Calculated properties

According to RPBE, ordered MnHg0.5Cd0.5 (Fm-3m, cubic) has a magnetic moment per atom of 0.00 Bohr magnetons per atom.
According to rSCAN, AlFeBi2O6 (C2/m, monoclinic) (remark: doubtful: the result may owe much to the strain of another method's geometry) has a magnetic moment per atom of 0.46 Bohr magnetons per atom.
According to HSEsol, SnVAs2Cl2 (P2/m, monoclinic) (at 2 GPa) has a magnetic moment per atom of 0.24 Bohr magnetons per atom.
According to WC, CuAu-I-type PdMn (+3% shear strain between [100] and [001]) has a magnetic moment per atom of 0.00 Bohr magnetons per atom.
Measurements on Co (Fm-3m) find a saturation moment per atom of 1.74 μB (fcc, saturation magnetization). According to revPBE, fcc cobalt metal has a magnetic moment per atom of 1.67 Bohr magnetons per atom.
According to DFT (PBEsol), Ru2MnSi (Fm-3m, cubic) (on the lattice of MnFe2Si) has a magnetic moment per atom of 0.70 Bohr magnetons per atom.
Measurements on LiFePO4 (orthorhombic olivine, Pnma) find a saturation moment per atom of 0.6286 μB (single crystal, in a saturating field, 5 K, pulsed-field magnetization). According to DFT (PBE), lithium iron(II) phosphate (R-3, rhombohedral) (remark: not the ground state) has a magnetic moment per atom of 0.00 Bohr magnetons per atom.
As measured, Ni3Al (Pm-3m) has a saturation moment per atom of 0.0575 μB (L12). According to DFT (PBEsol), gamma′-trinickel aluminide (Pm-3m, cubic) has a magnetic moment per atom of 0.16 Bohr magnetons per atom.
According to PBE+D3(BJ), SbVAs2Cl2 (P-6m2, hexagonal) has a magnetic moment per atom of 0.13 Bohr magnetons per atom.
At the DFT-LDA level, FePtNi (P3m1) (+3% biaxial strain in the (0001) plane, other dimensions held) shows a magnetic moment per atom of 1.25 Bohr magnetons per atom.
According to AM05, Ni5Pd3 (Pm, monoclinic) (+1.2% biaxial strain in the (001) plane) has a magnetic moment per atom of 0.55 Bohr magnetons per atom.
According to r2SCAN meta-GGA, Sr3Mn2O8 (R-3m) (on the lattice of Ba3Mn2O8) has a magnetic moment per atom of 0.31 Bohr magnetons per atom.
At the optB86b-vdW level, orthorhombic lanthanum manganese oxide shows a magnetic moment per atom of 0.78 Bohr magnetons per atom.
According to DFT (PBE), VFeSr2O6 (P4/mmm, tetragonal) (at 4 GPa) has a magnetic moment per atom of 0.30 Bohr magnetons per atom.
According to PBE+U, ReFeO4 (C2/m, monoclinic) has a magnetic moment per atom of 0.67 Bohr magnetons per atom.
According to vdW-DF2, NaLiMn2S4 (Pmm2) (remark: not the ground state) has a magnetic moment per atom of 0.99 Bohr magnetons per atom.
According to DFT-LDA, AlCoNi2 (P3m1, trigonal) (at 2.5 GPa) has a magnetic moment per atom of 0.41 Bohr magnetons per atom.
According to r2SCAN meta-GGA, FeO (Fm-3m) (+2.4% biaxial strain in the (111) plane, other dimensions held) has a magnetic moment per atom of 2.00 Bohr magnetons per atom.
At the DFT (PBEsol) level, FeCo2Pd (Pmm2) shows a magnetic moment per atom of 1.58 Bohr magnetons per atom.
At the r2SCAN+rVV10 level, Sn4Ag3Au2Co3 (P2/m, monoclinic) shows a magnetic moment per atom of 0.34 Bohr magnetons per atom.
At the PBE+U level, Eu2Os2RuGa10 (P4/mbm) shows a magnetic moment per atom of 0.94 Bohr magnetons per atom.
According to DFT (PBE), V3ZrO8 (C2/m, monoclinic) (-2% uniaxial strain along [010]) has a magnetic moment per atom of 0.25 Bohr magnetons per atom.
At the DFT (PBE) level, La2MnTiS6 (Fm-3m) shows a magnetic moment per atom of 0.33 Bohr magnetons per atom.
According to r2SCAN meta-GGA, Sc2BiTiO6 (R32, rhombohedral) has a magnetic moment per atom of 0.10 Bohr magnetons per atom.
At the DFT (PBEsol) level, Cr2O2Se (I4_1md, tetragonal) (at 4.5 GPa) shows a magnetic moment per atom of 0.84 Bohr magnetons per atom.
Measurements on CoPd3 (alloy, Fm-3m) at ambient pressure find a saturation moment per atom of 0.85 μB (magnetic induction). According to r2SCAN meta-GGA, CoPd3 (P4/mmm) (at 16 GPa) has a magnetic moment per atom of 0.74 Bohr magnetons per atom.
At the DFT-LDA level, Sr2TiRuO6 (P4/mmm) (+2.4% biaxial strain in the (001) plane) (remark: doubtful) shows a magnetic moment per atom of 0.00 Bohr magnetons per atom.
In the lab, unstrained Fe2O3 (α (hematite), R-3c) shows a saturation moment per atom of 0.002 μB (in a saturating field, along perpendicular to [111], weak ferromagnetic moment of canted antiferromagnet). According to DFT (PBEsol), diiron trioxide (R-3c, rhombohedral) (-1% biaxial strain in the (0001) plane) has a magnetic moment per atom of 0.40 Bohr magnetons per atom.
At the r2SCAN meta-GGA level, Fe8Zn3SnO16 (P-4m2, tetragonal) shows a magnetic moment per atom of 0.00 Bohr magnetons per atom.
At the r2SCAN meta-GGA level, MnZn3 (Pm-3m, cubic) (on the lattice of Ni3Mn) shows a magnetic moment per atom of 0.62 Bohr magnetons per atom.
At the DFT (PBE) level, Cd3AgPt3Co (P4mm, tetragonal) shows a magnetic moment per atom of 0.21 Bohr magnetons per atom.
In experiments on FeF2 (amorphous), the saturation moment per atom is 1.3 μB (film, approximate; saturated at high field, below 21 K, magnetization). According to LAK, iron difluoride (P4_2/mnm, tetragonal) has a magnetic moment per atom of 1.33 Bohr magnetons per atom.